Calculated properties

PBEsol0 predicts that CSi5 (space group R32, #155) (-1% biaxial strain in the (0001) plane) has a calculated smallest direct gap of 2.163 eV.
HSE06 hybrid DFT gives Ba5SrTi4O14 (space group Amm2, #38) a calculated smallest direct gap of 3.380 eV.
HSE06+D3(BJ) predicts that orthorhombic SiP (space group Cmc21) has a calculated smallest direct gap of 2.009 eV. In experiments on it, the band gap is 1.71 eV.
HSE06 hybrid DFT gives germanium(IV) selenide (GeSe2) (space group P4_12_12, #92) (+1.5% shear strain between [100] and [001]) a calculated smallest direct gap of 2.459 eV and a median energy of the optical transitions of 5.499 eV. When unstrained GeSe2 (P21/c) is measured, the band gap is 2.5 eV (crystalline).